DFT results

* LaNiO3 [R-3c]: r2SCAN+U volume 11 Å³/atom; vs experiment: volume 11.25 Å³/atom (diffraction)
* intermetallic Sr2RhPd3Ga4 [No. 115]: r2SCAN meta-GGA states at the Fermi level 0.40 per eV per atom
* O9Sb3Y [No. 11]: r2SCAN meta-GGA hole mass (along b) 5.0 m_e
* hafnium niobium gallium carbide (HfNbGaC) [No. 164]: r2SCAN meta-GGA volume 15 Å³/atom
* Fe2La2NSi2 [No. 12]: r2SCAN meta-GGA mean Bader charge (La) 1.54 e, mean Bader charge (Fe) 0.12 e, mean Bader charge (Si) -0.89 e, mean Bader charge (N) -1.54 e
* intermetallic BaAgAuZn [No. 160]: r2SCAN meta-GGA resistivity times mean free path along worst axis 28.2 ×10⁻¹⁶ Ω m²
* La6Si7Br3 [Pmmn]: r2SCAN meta-GGA shear modulus 34.7 GPa, Young's modulus 87.3 GPa, Poisson ratio 0.26, density 5.02 g/cm³, hydrostatic bulk modulus 60.0 GPa, universal anisotropy index 0.15
* intermetallic LaNi3Zn2 [No. 191]: r2SCAN meta-GGA quadrupole coupling size (Ni) 10.5 MHz, highest NQR line (Ni) 5.51 MHz, field gradient Vzz (Zn) -6.37 ×10²¹ V/m², field gradient's asymmetry (Zn) 0.00, quadrupole coupling size (Zn) 18.8 MHz, highest NQR line (Zn) 5.63 MHz